Calculated properties

GGA-PBE predicts that Ba2BiSbO6 [Fm-3m] (+1% uniaxial strain along [111]) has an a of 8.684 Å, a theoretical density of 7.115 g/cc, an average nearest-neighbor distance ⟨dNN⟩ of 2.260 Å, a minimum first-shell distance around Sb of 2.023 Å, a distance from antimony to the furthest atom in its first coordination sphere of 2.023 Å and a mean strain normal to the load axis of -0.328 %. Experiment gives unstrained Ba2BiSbO6 (Fm-3m) a = 8.579 Å (diffraction).
PBE+D3 gives ZnTe ((001)-plane biaxial strain: -1%) a volume per atom of 28.6 Å3/atom. Experiment gives unstrained ZnTe (F-43m) a volume of 28.22 Å³/atom (diffraction).